DFT results

Task: estimate the SevenNet-0 (machine-learned potential) result for TaSbO5 (I4mm) (remark: without LO-TO splitting).
Answer: maximum zone-center phonon frequency (no LO-TO splitting) 996 cm-1

Task: estimate the r2SCAN+rVV10 result for PtMn3 (Pm-3m, #221) (remark: not the ground state).
Answer: net magnetization 2.56 μB per atom

Q: What does HSE06@PBE give for HYO2 (Pnma, #62)?
A: The theoretical minimum direct band gap is 6.614 eV.

Q: What does DFT-r2SCAN give for cubic K3Bi (+1% [110] uniaxial strain)?
A: The D_calc is 3.384 g/cm3, the average nearest-neighbor distance is 3.725 Å, the shortest bond length from Bi to its first coordination sphere is 3.724 Å, the longest Bi bond length in the first coordination shell is 3.742 Å and the mean lateral strain ε_lat is -0.276 %.
Measurements on unstrained K3Bi (hexagonal, P63/mmc) find a density of 2.98 g/cm³ (calculated density).

Q: What does HSE06@PBE give for KNaGeAs2 (Ima2) (-1.5% biaxial strain in the (001) plane)?
A: The theoretical VBM–CBM gap is 1.31 eV.

Q: What does WC give for EuBi3 (P4/mmm)?
A: The theoretical VBM–CBM gap is 0.00 eV.

Q: What does GFN1-xTB (tight binding) give for SnSi5C6 (Cm) (-3.6% biaxial strain in the (001) plane, other dimensions held)?
A: The reciprocal of the direction-averaged inverse hole effective mass is 1.285 m₀, the strain energy Es is 48.17 meV per atom and the ⟨σ∥⟩ (tension positive) is -19.98 GPa.

Q: What does rSCAN give for K2NaNb3O9 (P3m1) (remark: doubtful: it includes the strain energy of another functional's geometry)?
A: The ΔHf is -2.68 eV atom⁻¹.

Q: What does PBE0@PBE give for monoclinic Na2CO3 (+1.5% (001) biaxial strain, out-of-plane dimension fixed)?
A: The theoretical minimum direct band gap is 6.367 eV.

Task: estimate the EAM (force field) result for W3Ag (P2/m) (-2% uniaxial strain along [010]).
Answer: strain energy Es 6.468 meV per atom and applied uniaxial stress (σ > 0 for tension) -6.128 GPa

Task: estimate the MACE-MPA-0 (machine-learned potential) result for ordered Ba0.5Ca0.5HgO2 (P4/mmm, #123).
Answer: lowest zone-center optical phonon frequency (negative if imaginary) -102.4 cm-1

Q: What does EAM (force field) give for Pt (pressurized to 1.5 GPa)?
A: The average volume per atom is 15.0 A^3/atom.
Measurements on Pt (Fm-3m) at ambient pressure find a volume of 15.08 Å³/atom (diffraction).